DFT results

compound; space group; case; method; remark; result; measured
TaW₂Mo₄; I4mm; neutral point defect W_Ta, 35-atom cell, from the pure elements; r2SCAN+SOC; -; E_form 0.50 eV; -
Y₃SeS₂; P3̄m1; -; HSE12; -; near-Fermi-level density of states (DOS, window half-width ≈ 0.4 eV) 0.405 states/eV per atom; -
Nb₃Al₈; C2/m; (100)-oriented surface, 9.2 Å film; r²SCAN; -; surface energy σ 2.02 J/m^2; -
Mn2FeSn; F-43m; (110) surface, 6.3 Å film; r²SCAN; -; workfunction 4.21 eV; -
CsK₂AsO₄; I4̄2m; (100)-oriented surface, 12.7 Å film; HSE06; -; E_vac − E_CBM 1.65 eV; -
Fe₃B₄; Immm; (010)-oriented surface, 4.4 Å film; GAM; -; total magnetic moment per atom 0.77 μB per atom; -
LiNbO3-type MgTiO3; R3c; Pt substituting for Ti, 1 in 8; HSE06; -; "calculated width of the largest electronic gap close to EF 3.713 eV; calculated energy gap between occupied and unoccupied states 3.713 eV"; undoped MgTiO3 (R-3): band gap 3.7 eV (298 K)
L12 MnNi3; Pm-3m; Ge substituting for Ni, 1 in 24; TM; -; "near-Fermi-level density of states (DOS, window half-width ≈ 0.4 eV) 0.818 states/eV per atom; degree of spin polarisation around EF 2.55 %; largest local spin magnetic moment μ_spin 3.377 Bohr magnetons"; -
Zr₂N₂Se; P6₃/mmc; (101̄1)-oriented surface, 9.2 Å film; r2SCAN+rVV10; -; ionization potential (IP) 5.89 eV; -
K₂HOBr; P2₁/m; (100)-oriented surface, 12.6 Å film; MACE-MPA-0 (machine-learned potential); -; surface energy σ 0.22 J/m^2; -
L12 Pt₃Sn; Pm3̄m; -; r2SCAN+rVV10; -; near-Fermi-level density of states (DOS, window half-width ≈ 0.4 eV) 0.323 states/eV per atom; -
VFe₆Ir; P4/mmm; -; PBEsol+DMFT; -; "largest paramagnetic-state d-shell local moment at long times 2.154 Bohr magnetons; largest instantaneous d-electron local moment 2.559 Bohr magnetons"; -
In₂GaP₂As; P3̄m1; -; HSEsol; -; calculated band gap Eg 0.00 eV; -
CrNi₅; P4/mmm; (101)-oriented surface, 9.5 Å film; HSE12; doubtful; total magnetic moment per atom 1.36 μB per atom; -
TaMo₈; I4/mmm; -; TM; -; near-Fermi-level density of states (DOS, window half-width ≈ 0.2 eV) 0.550 states/eV per atom; -
Ca₂CoCuN₂; Pmmm; neutral point defect Cu_Ca, 24-atom cell, from the pure elements; r²SCAN; -; E_form 3.95 eV; -
GeSb₂Te₄ (GST124); R3m; point defect Ru_Sb (site 2 of 2), 1 in 8; CAM-B3LYP; doubtful; "total magnetization of the cell 0.499 Bohr magnetons; largest local spin magnetic moment μ_spin 0.099 Bohr magnetons"; -
FeCo₇; P6̄m2; -; PBEsol; -; ΔEf 0.03 eV/atom; -
BaMg₂O₃; Immm; (100)-oriented surface, 3.5 Å film; r²SCAN; -; surface energy σ 1.20 J/m^2; -
NiAs-type niobium monosulfide; P6₃/mmc; -; HSE06; -; near-Fermi-level density of states (DOS, window half-width ≈ 0.4 eV) 0.510 states/eV per atom; -
ScZr₄Se₈; R3̄m; neutral point defect v_Se (4-fold site), 26-atom cell; r²SCAN; -; near-Fermi-level density of states (DOS, window half-width ≈ 0.4 eV) 0.440 states/eV per atom; -
TiPt₅; -; film, in (100) orientation,, about 10 Å thick, with Cu for the outermost Pt; HISS; -; calculated band gap Eg 0.00 eV; -
PdNi4S8; F-43m; -; r²SCAN; -; average volume per atom 16.7 Å^3/atom; -
Ba₂Ag₂CoO₂Se₂; I4/mmm; (100)-oriented surface, 4.0 Å film; HSE06; doubtful; E_vac − E_CBM 2.29 eV; -
InGa₂B₂P₅; R3m; -; r²SCAN; -; average volume per atom 17.7 Å^3/atom; -
Sr₃Cu₂Sn₇; P2/m; neutral point defect v_Cu, 24-atom cell, from the pure elements; PBEsol; -; E_form 0.31 eV; -
Pb₄SnSSe₄; I4/m; -; r²SCAN; -; harmonic average of the effective mass of holes over crystal directions 0.119 mₑ; -
Mg₂RhIn₃; Pmma; neutral point defect Mg_Rh, 24-atom cell, from the pure elements; MACE-MPA-0 (machine-learned potential); -; E_form 1.79 eV; -
antiperovskite Fe₃NiN; -; -; PBEsol; -; total magnetic moment per atom 1.50 μB per atom; saturation moment per atom 1.43 μB (powder)
YGa3Al2; P-3m1; -; MS0; doubtful: it includes the strain energy of another functional's geometry; ΔEf -0.38 eV/atom; -
Sr₅Au₂Sn₅; C2/m; neutral point defect Sr_Sn (8-fold site), 36-atom cell; LDA; doubtful: a label or description may not fit the structure that was computed; near-Fermi-level density of states (DOS, window half-width ≈ 0.4 eV) 0.511 states/eV per atom; -
Ir₇Zn; Fm3̄m; neutral point defect Zn_Ir (next to 12 Ir), 32-atom cell, Ir-rich; HSE06; doubtful: it includes the strain energy of another functional's geometry; E_form 1.12 eV; -